* AuCs$_3$Ge$_4$ (space group Pmmn), ε$_{biax}$ = +2.4% in the (001) plane: r2SCAN meta-GGA V/N 38.3 Å³ per atom; vs observed: unstrained AuCs3Ge4 (Pmmn): volume 35.69 Å³/atom (diffraction)
* Pd4Ag2MgZn (space group P4/mmm): GGA-PBEsol (remark: without LO-TO splitting) top zone-centre optical mode 305 cm^-1